Within HSE06 on r2SCAN geometries, B-doped ZnO (P63mc, 6.25% of Zn sites substituted, 2.6×10²¹ cm⁻³) (periodically doped with neutral impurities, r2SCAN cell parameters from before doping, excluding SOC) (remark: not checked against measurements) is found to have a band-unfolding weight on the Fermi surface of 65 %, a contribution of boron orbitals to the band on the Fermi surface (FS) of 3.1 % and a percentage contribution of the replaced atom to the undoped band at the Fermi level of 2.7 %.
gaseous SnF4(NH3)⁺ (doublet, in loosely held pieces, cation of: amminetetrafluorotin) was studied in ωB97X-D3(BJ), where its shortest d(Sn–F) equals 1.864 angstrom and its R_Sn–N equals 4.554 angstrom.
Within r2SCAN+rVV10, the reaction BH2* → BH* + H* (decomposition of an adsorbed fragment; the group's H moves to a surface Ge atom that is two bonds from its site, and its B atom bonds to a surface Ge atom that is bonded to its site) at the two atoms of one dimer (Ge-BH2 and Ge-H) on otherwise bare Ge(001)-(2×1) strained −3.0% in plane (periodic surface cell, 2.41 nm²) (remark: the surface rearranged as it relaxed) is found to have a d(H–Ge) at the TS (bond formed) of 1.68 angstrom, a d(B–Ge) at the TS (bond formed) of 2.14 angstrom, a transition-state interatomic distance of the B–H bond broken in the reaction of 1.97 angstrom and a lower bound on ν‡ (imaginary mode, absolute value) of 837 cm^-1.
Within binary-encounter-Bethe (BEB) theory on Hartree-Fock orbitals with an ωB97M-V threshold, gaseous TaF3Cl (name: chlorotrifluorotantalum) (remark: not checked against measurements; Hartree-Fock's electronic state may differ from DFT's) is found to have a peak electron-impact TICS of 9.08 Å² and an E(σ_max) for electron-impact ionization of 98 eV.
[VF3(H2O)3]⁺(aq) (octahedral coordination, spin doublet) was studied in B3LYP-D4/C-PCM with no outer waters, where its highest harmonic vibrational frequency equals 3803 cm^-1.
One H2O molecule in InGaZnO4 glass (at rest in the lowest-energy site of one cell, centered 2.01 Å from the nearest atom of the pristine glass, shortest contact H–O 1.46 Å) was studied in r2SCAN+rVV10 (remark: a learned potential made the glass; for the intact gas, which may also react with the glass), where its 7th highest harmonic frequency of the guest (host atoms fixed) equals 500 cm^-1, its 8th highest harmonic frequency of the guest (host atoms fixed) equals 410 cm^-1 and its 9th highest harmonic frequency of the guest (host atoms fixed) equals 240 cm^-1.
One impact of a neutral 6.8 eV Xe atom on clean Pt(111) (polar angle of incidence 30°, impact parameters of 1.11 Å and 1.77 Å with respect to two first-layer Pt atoms, surface temperature 0 K) was studied in r2SCAN molecular dynamics (remark: not checked against measurements; one trajectory, not a mean), where its number of broken bonds remaining in the slab equals 0.00.
Within rev-vdW-DF2//r2SCAN+rVV10, the reaction OH(surface) + HCl(g) → Cl(surface) + H2O(g) on Cl-substituted, OH-terminated amorphous Al2O3 (rearranged, 1.8 OH nm⁻² replaced) (1.11 nm^2 surface supercell) (remark: not checked against measurements; a rebuilt layer, which a real surface needn't reach; one patch of a glass that a learned potential made) is found to have a ΔE_r averaged over coverage from 0 to this value of -0.07 eV and an average reaction energy from 0.9 per nm² to this coverage of 0.20 eV.
A surface O atom (bonded to Hf, and to Hf of the adsorbate; accepting an H bond from O; level with the adsorbate-free surface's top heavy atom) beside the adsorbed product of the step O-H* + HfCp(NMe2)3 → O-Hf(C5H5)(NMe2)2* + HNMe2 on monoclinic HfO2(-111) hydroxylated to 2.3 bridged and 2.3 terminal OH groups/nm² (adsorbed at an areal density of 0.76/nm²) was studied in PBEsol ΔSCF on r2SCAN+rVV10 geometries (remark: its lab check passed, but had no case like this; the product may have lower forms), where its O 1s binding energy (referenced to the vacuum level of the adsorbate-free surface, calibrated to one measured line) equals 534.90 eV and its O 1s binding energy shift relative to the substrate peak equals -0.45 eV.
Within PW6B95-D3(BJ)//ωB97X-D3(BJ), the pre-reactive complex for the protonolysis reaction HfF4 + CH3OH → Hf(CH3O)F3 + HF in the gas phase (singlet state) (remark: not checked against measurements) is found to have a H_rel (298 K, separated reactants as zero) of -82.4 kJ/mol.
Within r2SCAN ΔSCF on r2SCAN+rVV10 geometries, an O atom (in a molecule with no bond to the surface; bonded to S; one of 2 alike) of intact adsorbed MeSO3H on amorphous SiO2 with 4.1 Si-CH3 per nm² (coverage 0.69 per nm²) (remark: its lab check passed, but had no case like this; one small patch, and a learned potential made the glass) is found to have an O 1s binding energy (referenced to the vacuum level of the adsorbate-free surface, calibrated to one measured line) of 536.79 eV, an O 1s binding energy shift relative to the substrate peak of -0.54 eV, an O 1s BE shift from the substrate line (initial-state part only) of -0.67 eV and a core-hole screening contribution to the O 1s BE shift relative to the substrate signal of 0.13 eV.
The reaction aniline → NHPh* + H* (by N-H scission) on hydroxyl-covered wurtzite ZnO(0001) (bridging OH coverage 5.6 nm⁻²) (supercell area 1.08 nm², p_gas = 10 Pa) was studied in transition-state theory on optB88-vdW//r2SCAN+rVV10 (remark: r2SCAN+rVV10 missed its lab check on sticking probabilities; includes a rearrangement of the surface; the polar slab has an unscreened field), where its log10(k/s⁻¹) from the adsorbed state at 250 °C equals 10.3.
Within r2SCAN, a Ga atom (bonded to 4 O; 3.85 Å from the defect) at an O vacancy holding one H (charge -1; as H on metal; the missing O was bonded to 2 In, 1 Ga and 1 Zn; nearest metals In at 2.0 Å, Zn at 2.0 Å, Ga at 2.5 Å, In at 2.6 Å and Zn at 3.1 Å) in amorphous In-Ga-Zn oxide (In:Ga:Zn = 1:3:6) (remark: not checked against measurements; a learned potential made the glass; the structure isn't a minimum in HSE06; metals trap two of the electrons, and in HSE06 such forms are almost never as stable as charge +1; includes a lasting rearrangement of the glass; without the cell's charged background, about 0.2 eV higher per unit of positive charge; with the core hole its sign may differ) is found to have an initial-state ΔBE(Ga 1s) vs. the Ga mean in the defect-free film of -0.13 eV and a Ga 1s binding energy shift without final-state effects, relative to the same atom in the absence of the defect of 0.31 eV.
Within HSE06, a pair made of a B substitutional and Co in an interstitial position in silicon-I (charge 0, spin 1, about C3v symmetry, nucleus: Si with 4 Si at 2.35 to 2.36 Å, 4.54 Å from the atom with the most spin, mean of 3 alike) (remark: the isotropic part lacks core polarization) is found to have a ²⁹Si A-tensor principal component of least magnitude of -3.16 MHz, a ²⁹Si principal hyperfine coupling constant (intermediate in magnitude) of -3.29 MHz and a largest-magnitude principal component of A(²⁹Si) of -4.57 MHz.
When V2C (Pbcn) is measured, a = 4.57, b = 5.742, c = 5.026 Å (diffraction, on the paper's own axes). α-divanadium carbide (cell edges ordered a < c < b) was studied in r2SCAN, where its a-axis length equals 4.511 angstrom, its b-axis length equals 5.738 angstrom and its lattice parameter c equals 5.002 angstrom.
Within HSE06, an O vacancy near the interface of Al2O3 on GaN(0001) (3.6 Å into the amorphous Al2O3 from interface 1, the Ga face, (0001), of GaN against Al2O3, at a site bonded to 3 Al) (remark: one site in one model; a metastable level; a lower structure may be missing; this method missed its lab check; includes rebonding) is found to have a defect transition level above the valence band of GaN for charge +1 → +2, without lattice relaxation after the transition of 0.98 eV, a relaxation energy after the vertical transition from charge +1 to +2 of 1.73 eV and a configuration-coordinate difference ΔQ between the +2 and +1 charge states of 4.4 amu^½ Å.